Simulation summary

HSE06+BSE gives trigonal AlB7N8 (#156) (biaxially strained by -1% in the (0001) plane) an Eb^exc of the direct-exciton ground state of 0.843 eV, a lowest bright exciton energy of 5.037 eV and an index of refraction n at a wavelength of 589 nm accounting for electron-hole attraction of 2.151. HSE predicts that trigonal FeGa2O4 (#164) has a net spin moment of 0.59 Bohr magnetons per atom. r²SCAN gives CuGeSiP3 (Cm) a cell volume per atom of 18.5 Å3/atom. GW (G₀W₀@HSE06) predicts that monoclinic SiO2 (#5) (biaxially strained by -0.8% in the (010) plane) has a theoretical minimum vertical band gap of 9.262 eV. Experimentally, unstrained SiO2 (P42/mnm) has an optical gap of 8.75 eV (single crystal, 290 K, optical absorption threshold). rVV10 gives monoclinic ordered Si0.75Ge0.25S (#8) a cell volume per atom of 23.0 Å3/atom. MACE-MPA-0 (machine-learned potential) gives tetragonal Ba2CoAgC (#123) (at 6 GPa) (remark: without LO-TO splitting) a maximum zone-center phonon frequency (no LO-TO splitting) of 723 cm⁻¹. GGA-PBEsol gives B2 CoAl (Pm-3m) a cell volume per atom of 11.2 Å3/atom. SevenNet-0 (machine-learned potential) gives orthorhombic Ti3GeO8 (#47) a formation enthalpy of -2.70 eV per atom. GGA-PBEsol predicts that Ca2TaNO3 (Cmcm) (on the lattice of Sr2TaNO3) (remark: without LO-TO splitting) has a maximum zone-center phonon frequency (no LO-TO splitting) of 989 cm⁻¹. Stillinger-Weber (force field) gives CdHgZn3Se5 (R3m) a cell volume per atom of 24.7 Å3/atom. HSE gives trigonal Ca2PH (#164) a formation enthalpy of -0.74 eV per atom. N12 predicts that triclinic Tl4H4Te3Se (#1) (remark: doubtful: it includes the strain energy of another functional's geometry) has a formation energy referenced to the P-1 phases of TlHSe and TlHTe of 3.302 meV per atom.